[HSE12s] NiPdIn2 (Pmmm), Pmmm order: density of states within about 0.4 eV of the Fermi level = 0.285 states/eV per atom
[RS-DDH] ordered AlSb0.875As0.125 (Fmm2): calculated band gap = 1.6 eV
[r²SCAN] alpha-Mg2C3: volume = 12 Å³/atom
[BEEF-vdW] Mo3S4 (R-3), -2.25% uniaxial strain along [1-100]: volume = 19 Å³/atom; vs experiment: unstrained Mo3S4 (R-3): volume = 18.99 Å³/atom (diffraction)
[MACE-MPA-0 (machine-learned potential)] CaCu3O4 (Cmmm): shear modulus (Hill average) = 42.69 GPa, Young's modulus (Hill average) = 111.7 GPa, Poisson's ratio (Hill average) = 0.308, longitudinal speed of sound in a polycrystal = 5.567 km/s, transverse speed of sound in a polycrystal = 2.929 km/s, elastic Debye temperature = 422.5 K
[HSE12s] FeCoPd4Pt10 (C2/m): net magnetic moment = 0.7 μB/atom
[PET-OMat-S (machine-learned potential)] PbSiGe2 (Amm2): volume = 27 Å³/atom
[LDA] Ti2IrAl5 (C2/m): density of states within about 0.2 eV of the Fermi level = 0.532 states/eV per atom